Pt3V2 in I4/mmm, #139 / r²SCAN / total magnetic moment per atom: 0.00 Bohr magnetons per atom
AlFe2Sm in Pmma, #51 / r²SCAN / ρ_calc: 6.71 g/cm³ / E_hull (compound itself excluded from the hull): 23 meV atom⁻¹ / DOS(E_F): 0.45 per eV per atom
Sn7Ti3O20 in Cmmm, #65 / DD-r²SCANH with spin-orbit coupling / theoretical band-gap energy: 4.47 eV
AlNi2Lu2 in Immm, #71 / r²SCAN / total magnetic moment per atom: 0.00 Bohr magnetons per atom
Gd3NCl6 in P-1, #2 / r²SCAN (remark: the magnetic order is undecided) / total magnetic moment per atom: 0.00 Bohr magnetons per atom
InBiO3 in Pna21, #33 / DD-r²SCANH with spin-orbit coupling / theoretical band-gap energy: 4.29 eV
V2GaC in P63/mmc / r²SCAN / ρ_calc: 6.48 g/cm³ / E_hull (compound itself excluded from the hull): -41 meV atom⁻¹ / cohesive energy: 5.54 eV/atom / DOS(E_F): 0.58 per eV per atom [experiment: density 6.39 g/cm³ (theoretical density from lattice parameters)]
La2CaS2F4 in I4/mmm, #139 / a hybrid's calculation of manganese's light (HSE06 ΔSCF on r²SCAN+U's structure, scaled to measurement) / luminescence energy of divalent manganese: 2.529 eV
Nb2Ir2GeSi in P21/c, (101) surface / r²SCAN / vacuum work function: 4.65 eV
CoBe15O16 in Cm, #8 / HSE06 / theoretical band-gap energy: 5.42 eV
Ti3PbO7 in P21/m, #11 / HSE06 / theoretical minimum vertical gap between the valence and conduction bands: 3.79 eV / ρ_calc: 5.77 g/cm³ / E_hull (compound itself excluded from the hull): -3 meV atom⁻¹ [experiment: density 5790 kg/m³, or 5.79 g/cm³ (monoclinic)]
Ca2Sb2S5 in P21/c, #14, neutral vacant sulfur site (Vac_S) / r²SCAN+rVV10 / change in net magnetic moment per vacancy: 0.00 Bohr magnetons
L12 PdCu3 in Pm-3m, (111) surface / r²SCAN / r²SCAN adsorption energy of H2O: -0.33 eV / r²SCAN adsorption energy of NH3: -0.69 eV / adsorption energy of H2O relative to that of NH3 at the r²SCAN level: 0.36 eV
CoPr3C4 in C2/m, #12, (31-1) surface, spin polarisation off / r²SCAN / vacuum work function: 2.61 eV
η2-AlCu, (201) surface / GGA-PBEsol / surface energy per unit area: 1.61 J m⁻²
hexagonal La2O3, (01-11) surface / G0W0@r²SCAN, with the vacuum from r²SCAN / G0W0 ionization potential: 6.22 eV / EA (G0W0): 0.47 eV [experiment: La2O3 (P-3m1): electron affinity 1.9 eV]
YSi3 in I4/mmm, #139, chlorine interstitial defect (Cl_i) / r²SCAN / lattice volume expansion due to a single chlorine interstitial: 32.5 Å³ / change in the cell's net magnetic moment due to a single chlorine interstitial: 0.00 Bohr magnetons
Zn3Ni2Ge in Fd-3m, #227 / r²SCAN / theoretical band-gap energy: 0.00 eV
monoclinic SiAs in C2/m, #12 / r²SCAN / sliding barrier ΔE_slide: 0.58 meV/Å² / sliding energy barrier (higher value if there are two interlayer gaps): 0.58 meV/Å²
BaCaV4N8 in P-31m / HSE06 / theoretical band-gap energy: 2.29 eV
Tl4P2O7 in P-3m1, #164 / r²SCAN / ρ_calc: 7.56 g/cm³ / E_hull (compound itself excluded from the hull): 11 meV atom⁻¹ / cohesive energy: 4.48 eV/atom [experiment: Tl4P2O7 (monoclinic): density 6.786 g/cm³ (293 K)]
Hg2SiTe4 in I-4, (112) surface / r²SCAN+rVV10 / surface energy per unit area: 0.42 J m⁻²
RhLaC2 in P41, #76 / r²SCAN / bulk elastic modulus: 150 GPa
AlFe3Zr2 in P63/mmc, #194, (20-23) surface / r²SCAN+rVV10 / surface energy per unit area: 2.59 J m⁻²